| Formula | Space group | Case | Functional | Remark | Result | lab value |
|---|---|---|---|---|---|---|
| monoclinic zinc cobalt oxide Zn2Co3O8 | C2/m, No. 12 | - | DFT-r2SCAN | the magnetic order is undecided | magnetic moment 0.23 μ_B/atom | - |
| tetragonal intermetallic Tc3Ni9Ga3Al | P4/mmm, No. 123 | - | DFT-r2SCAN | - | ΔHf -0.14 eV/atom | - |
| orthorhombic silver cadmium gallium telluride AgCdGaTe3 | C2221, No. 20 | - | DFT-r2SCAN | - | high-frequency dielectric constant ε∞ (r2SCAN) 9.03 | - |
| LiCa8Mn15Sb16 | Cm | - | r2SCAN+rVV10 | - | cell volume per atom 25.9 Å³/atom | - |
| orthorhombic rubidium tungsten selenide Rb2WSe4(001) | Pnma, No. 62 | - | r2SCAN+rVV10 | - | ionization potential (IP) 4.86 eV | - |
| monoclinic ruthenium silicide RuSi31 | Cm, No. 8 | - | DFT-HSE06 | - | computed band gap Eg 1.32 eV | - |
| monoclinic ordered BeGe0.5Si0.5N2 | Pc, No. 7 | - | DFT-HSE06 | - | HSE06 Fermi surface complexity factor for electrons 2.1; HSE06 electron effective mass along the lightest direction 0.38 m_0; largest principal electron effective mass (HSE06) 0.69 m_0; smallest HSE06-calculated vertical energy difference between the electron band and the next band near the CB edge 0.35 eV; assured electron complexity factor (HSE06) 1.6; assured m*_DOS,e (HSE06) 0.70 m_0 | - |
| Ga3AlN4 | P-4m2 | neutral N vacancy | DFT-r2SCAN | - | vacancy-induced change in total magnetic moment 1 μB | - |
| monoclinic cadmium zinc oxide Cd5ZnO6 | C2/m, No. 12 | - | DFT-r2SCAN | - | ΔHf -1.28 eV/atom | - |
| triclinic palladium fluoride Pd2F5 | P-1, No. 2 | - | DFT-r2SCAN | - | maximum local magnetic moment 1.21 μB; Js 0.00 T; magnetic energy difference ΔE = E_other − EFM (lowest-energy other order) -95 meV per magnetic atom | - |
| rhombohedral zinc gallium tungsten oxide Zn8Ga15WO32 | R-3m, No. 166 | - | r2SCANh | the magnetic order is undecided | magnetic moment 0.05 μ_B/atom | - |
| alpha-CdSO4 | Pmn21 | - | DFT-r2SCAN | - | ΔHf -1.53 eV/atom | formation enthalpy = -933.2 kJ/mol (powder, standard thermochemical table) |